Computed values

Cr2VSe4 [C2/m] by DFT-r2SCAN -> formation energy -0.92 eV per atom
manganese(IV) sulfate [C2/m] by r2SCAN+U+rVV10 -> formation energy -1.43 eV per atom
MnRb2H5 [P4/mmm] by DFT-r2SCAN -> formation energy -0.20 eV per atom
AgCd2GaSe2S2 [Cm] by r2SCAN+rVV10 -> formation energy -0.59 eV per atom
Rb2AgBr3 [Pnma] by r2SCAN+rVV10 -> formation energy -1.48 eV per atom
Rb3NaMo2O8 [P-3m1] by DFT-r2SCAN -> formation energy -2.27 eV per atom
RhTeCl [C2/m] by r2SCAN+rVV10 -> formation energy -0.70 eV per atom
Sc2AsTe [P63/mmc] by DFT-r2SCAN -> formation energy -1.55 eV per atom
RhLaBa3O6 [R-3c] by DFT-r2SCAN -> formation energy -2.69 eV per atom
HoSeO3F [P21/c] by DFT-r2SCAN -> formation energy -2.61 eV per atom
Mg3P2 [Ia-3] by DFT-r2SCAN -> formation energy -0.82 eV per atom; vs measured: formation enthalpy -464.6 kJ/mol (298 K, relative to white phosphorus)
Tl4CdI6 [P4/mnc] by r2SCAN+rVV10 -> formation energy -0.74 eV per atom
SrAu2S4O16 [Fddd] by DFT-r2SCAN -> formation energy -1.36 eV per atom
PbK2P4O12 [I-4] by DFT-r2SCAN -> formation energy -2.34 eV per atom
Ba3GeO4 [Pmn21] by DFT-r2SCAN -> formation energy -2.46 eV per atom
Tl3BS3 [P21/m] by DFT-r2SCAN -> formation energy -0.52 eV per atom
IrZnSr3O6 [C2/c] by DFT-r2SCAN -> formation energy -2.26 eV per atom
Ga2Al4O10 [Pnnm] by DFT-r2SCAN -> formation energy -2.61 eV per atom
HfBa6O8 [Fm-3m] by DFT-r2SCAN -> formation energy -3.00 eV per atom
IrYBa3O6 [R-3c] by DFT-r2SCAN -> formation energy -2.71 eV per atom
beta-dimolybdenum nitride by DFT-r2SCAN -> formation energy -0.32 eV per atom; vs measured: formation enthalpy -81.89 kJ/mol (powder, 298 K, combustion calorimetry)
GdKTe4 [P4/nbm] by r2SCAN+rVV10 -> formation energy -1.10 eV per atom
copper titanate [P-1] by DFT-r2SCAN -> formation energy -2.25 eV per atom
PrKSiS4 [P21] by r2SCAN+rVV10 -> formation energy -1.66 eV per atom